Simulation summary

Within r2SCAN+rVV10, Mo<sub>3</sub>SrS<sub>4</sub> in P-1, triclinic is found to have a volume of 20.1 Å³/atom.
InAg<sub>32</sub>Li<sub>7</sub>F<sub>40</sub> in P-4, tetragonal was studied in r2SCAN meta-GGA, where its net moment equals 0.00 μB/atom.
AcPd5Si in P4/mmm was studied in r2SCAN meta-GGA, where its volume equals 17.8 Å³/atom.
Within HSE06 hybrid DFT, Y<sub>6</sub>Si<sub>3</sub>N<sub>10</sub> in R-3c, rhombohedral is found to have a computed band gap of 2.70 eV.
The (103) surface of Zn<sub>4</sub>CuNi<sub>3</sub> in P4/mmm, tetragonal (NSP calculation) was studied in r2SCAN meta-GGA, where its surface energy equals 1.65 J/m2.
HgCu<sub>12</sub>Sr<sub>5</sub>Si<sub>6</sub>Se<sub>24</sub> in C2, monoclinic was studied in r2SCAN meta-GGA, where its density equals 5.03 g/cm³, its energy above competing phases equals 49 meV/atom, its cohesive energy equals 3.77 eV/atom and its states at Fermi level equals 0.19 per eV per atom.
The (111) surface of Na<sub>6</sub>O<sub>9</sub>S<sub>2</sub> in Fm-3m, cubic was studied in r2SCAN+rVV10, where its surface energy equals 0.37 J/m2.
Pd<sub>6</sub>ErNaO<sub>8</sub> in Pm-3, cubic was studied in r2SCAN, Reuss's bound at 300 K, where its Reuss bulk modulus at 300 K by r2SCAN equals 173.3 GPa.
Ag<sub>7</sub>Te<sub>4</sub> in P1, triclinic was studied in r2SCAN+rVV10, where its shear modulus equals 14 GPa and its Young's modulus equals 39 GPa.
Cr<sub>15</sub>Mo<sub>2</sub>V<sub>12</sub>Nb<sub>18</sub>CsSi<sub>8</sub>Te<sub>2</sub> in P-6m2, hexagonal was studied in r2SCAN meta-GGA, where its volume equals 15.5 Å³/atom.
Pr2PdSn6 in Cmmm, #65 was studied in r2SCAN meta-GGA, where its density equals 7.61 g/cm³, its energy above competing phases equals -4 meV/atom and its states at Fermi level equals 0.36 per eV per atom.
In<sub>3</sub>BiTe<sub>2</sub> in I4/mmm, tetragonal was studied in r2SCAN+rVV10, where its volume equals 29.8 Å³/atom.
MoPb<sub>14</sub>KS<sub>16</sub> in I4/mmm, tetragonal was studied in r2SCAN+rVV10, where its volume equals 25.8 Å³/atom.
NaSr<sub>4</sub>GdYAlB<sub>6</sub>O<sub>18</sub> in P1, triclinic was studied in r2SCAN meta-GGA, where its shear modulus equals 47 GPa and its Young's modulus equals 119 GPa.
Ba<sub>5</sub>Sr<sub>2</sub>O<sub>9</sub> in I4/mmm, tetragonal was studied in r2SCAN meta-GGA, where its volume equals 18.8 Å³/atom.
Within r2SCAN+rVV10, ordered K<sub>1.5</sub>Na<sub>0.5</sub>ZrTe<sub>3</sub> in C2/m, monoclinic is found to have a volume of 33.3 Å³/atom.
Within HSE06 with spin-orbit coupling, ReSeS in P-1, triclinic is found to have a computed band gap of 1.47 eV. Experimentally, ReSeS (alloy, P-1) has an optical gap of 1.39 eV (exciton peak in optical absorption).
MnSiTe3 in P-31c was studied in r2SCAN meta-GGA, where its shear modulus equals 13 GPa and its Young's modulus equals 36 GPa.
Within r2SCAN meta-GGA, CrWTa<sub>5</sub>C<sub>5</sub> in Cmmm, orthorhombic is found to have a largest atomic moment of 1.28 μB, a magnetisation of 0.00 T, a size of the spin polarisation at Fermi level of 0.00 % and a lead of parallel spins over the best other order of -56 meV per magnetic atom.
The (11-24) surface of BiPtLi in P6<sub>3</sub>/mmc, hexagonal was studied in r2SCAN+rVV10, where its surface energy equals 0.79 J/m2.
GaCo<sub>3</sub> in P6<sub>3</sub>/mmc, hexagonal was studied in r2SCAN meta-GGA, where its net moment equals 1.25 μB/atom.
Na2HfP2 in P-3m1 was studied in r2SCAN meta-GGA, where its net moment equals 0.00 μB/atom.
ordered Sc<sub>0.5</sub>Ga<sub>0.5</sub>N in P3m1, trigonal was studied in r2SCAN meta-GGA, where its density equals 5.06 g/cm³ and its cohesive energy equals 5.34 eV/atom.
Within r2SCAN+rVV10, the (01-15) surface of PaLiO<sub>3</sub> in R-3m, rhombohedral is found to have a surface energy of 0.98 J/m2.